DFT results

[WC] LiC in Immm, biaxially strained by +0.8% in the (001) plane: volume = 11.7 Å³/atom; vs measured: unstrained LiC (Immm): volume = 11.99 Å³/atom (diffraction)
[DFT-LDA] PtS in P42/mmc: volume = 18.1 Å³/atom; vs measured: volume = 18.36 Å³/atom (diffraction)